{"formula": "BaRhPO₆", "sg": "P312", "xc": "SevenNet-0+D3(BJ) (machine-learned potential)", "lowest optical phonon at the zone centre (negative if imaginary) [cm⁻¹]": 97.08}
{"formula": "BiCrF6", "sg": "R-3", "xc": "r2SCAN50", "volume [Å³/atom]": 15.7}
{"formula": "In₂AlAs₃", "sg": "Cm", "xc": "rev-vdW-DF2", "density of states within about 0.2 eV of the Fermi level [states/eV per atom]": 0.402}
{"formula": "MgZnRb₂F₆", "sg": "Fm3̄m", "xc": "r²SCAN", "density [g/cm³]": 4.570, "mean distance to the nearest neighbour [Å]": 2.198, "lattice constant a [Å]": 8.166, "mean distance from the Rb site to its 12 nearest neighbours [Å]": 2.887}
{"formula": "Cs2ScInTe4", "sg": "C2", "xc": "LDA", "electron effective mass [m_e]": 0.47}
{"formula": "FrPtCl₆", "sg": "R3̄m", "xc": "optB88-vdW", "density of states within about 0.4 eV of the Fermi level [states/eV per atom]": 1.282}
{"formula": "La₂GaNiO₆", "sg": "R3̄", "xc": "PBEsol+SOC", "density of states within about 0.2 eV of the Fermi level [states/eV per atom]": 0.204, "largest spin moment on one atom [μB]": 0.744, "largest orbital moment on one atom, in size [μB]": 0.062}
{"formula": "InGa2AlSb4", "sg": "P-42m", "case": "+2% biaxial strain in the (001) plane", "xc": "r2SCAN+rVV10", "calculated band gap [eV]": 0.21}
{"formula": "Mg₂SiGeAs₄", "sg": "I4̄", "xc": "WC", "formation energy [eV/atom]": -0.26}
{"formula": "Y₂IrSi", "sg": "Amm2", "case": "-1% strain applied along the [001] axis", "xc": "r²SCAN", "lattice constant a [Å]": 3.964, "lattice constant b [Å]": 4.201, "lattice constant c [Å]": 10.53, "density [g/cm³]": 7.536, "mean distance to the nearest neighbour [Å]": 2.721, "shortest distance from Ir to its first shell of neighbours [Å]": 2.466}
{"formula": "ZnRhIn₂", "sg": "P4/mmm", "xc": "r²SCAN", "formation energy [eV/atom]": -0.13}
{"formula": "Ca4BiS2I", "sg": "I4/mmm", "xc": "PET-OMat-S (machine-learned potential)", "elastic constant C44 [GPa]": 18.92, "Poisson's ratio (Hill average)": 0.236, "longitudinal speed of sound in a polycrystal [km/s]": 4.275, "transverse speed of sound in a polycrystal [km/s]": 2.514, "elastic Debye temperature [K]": 269.2}
{"formula": "Zn₂SnSiO₆", "sg": "R3", "xc": "PBEsol", "formation energy [eV/atom]": -1.88}
{"formula": "SrAuSb", "sg": "P6̄m2", "xc": "r²SCAN", "formation energy [eV/atom]": -1.01}
{"formula": "MgSc2SiO6", "sg": "I4/m", "xc": "HSE06", "volume [Å³/atom]": 9.4}
{"formula": "SrCaZr2O6", "sg": "Imm2", "xc": "HSE03+SOC", "calculated band gap [eV]": 5.04}
{"formula": "Ba2CuZn", "sg": "R3m", "xc": "vdW-DF", "density of states within about 0.2 eV of the Fermi level [states/eV per atom]": 0.766, "mean Fermi velocity [10⁵ m/s]": 4.180}
{"formula": "NaSc₂NbO₆", "sg": "R3", "xc": "HSE06", "elastic constant C33 [GPa]": 215.5, "elastic constant C44 [GPa]": 59.14, "highest zone-centre vibration of the computed cell [cm⁻¹]": 728.6, "Poisson's ratio (Hill average)": 0.290, "longitudinal speed of sound in a polycrystal [km/s]": 7.381, "transverse speed of sound in a polycrystal [km/s]": 4.015}
{"formula": "NbW", "sg": "Fd-3m", "case": "-3% uniaxial strain along [001]", "xc": "HSE06", "calculated band gap [eV]": 0.00}
{"formula": "ordered Sc₀.₅Ga₀.₅N", "sg": "Amm2", "xc": "r²SCAN", "remark": "without LO-TO splitting", "highest zone-center phonon [cm-1]": 696}
{"formula": "Ta3AlC2", "sg": "P63/mmc", "xc": "SCAN", "calculated band gap [eV]": 0.00}
{"formula": "NbPtAl", "sg": "F-43m", "xc": "HSE12", "electron effective mass [m_e]": 0.15}
{"formula": "Ni₂CuAl", "sg": "Pmmm", "xc": "LDA", "density of states within about 0.2 eV of the Fermi level [states/eV per atom]": 0.329, "mean Fermi velocity [10⁵ m/s]": 5.672}
{"formula": "WIr₂Ni", "sg": "I4/mmm", "xc": "HISS", "remark": "without LO-TO splitting", "highest zone-center phonon [cm-1]": 263}
{"formula": "3R-tantalum(IV) selenide", "sg": "R3m", "case": "+3% shear deformation between [11̄00] and [112̄0]", "xc": "rVV10", "remark": "without LO-TO splitting", "highest zone-center phonon [cm-1]": 237}
{"formula": "distrontium copper trioxide (Sr₂CuO₃)", "sg": "Immm", "xc": "PET-OMAD-S (machine-learned potential)", "bulk modulus [GPa]": 103}
{"formula": "Sc₂TiN₃", "sg": "Immm", "case": "fixed Sc₂ZrN₃ cell", "xc": "PET-OMAD-S (machine-learned potential)", "lowest optical phonon at the zone centre (negative if imaginary) [cm⁻¹]": 163.1}
{"formula": "TiPtS₂Te₂", "sg": "P3m1", "xc": "r2SCAN+rVV10", "calculated band gap [eV]": 0.00}
{"formula": "β-diarsenic tritelluride", "case": "-1.5% strain applied along the [0001] axis", "xc": "LDA", "volume [Å³/atom]": 26.8, "expt.": "unstrained As2Te3 (C2/m): volume = 28.45 Å³/atom (diffraction)"}
{"formula": "zirconium orthogermanate (ZrGeO₄)", "sg": "Cmmm", "xc": "PBEsol", "static dielectric constant": 24.7}
{"formula": "GaAlNSb", "sg": "P3m1", "xc": "r2SCAN-L", "volume [Å³/atom]": 18.3}
{"formula": "CaLaCuGa", "sg": "F-43m", "xc": "PBEsol", "formation energy [eV/atom]": -0.30}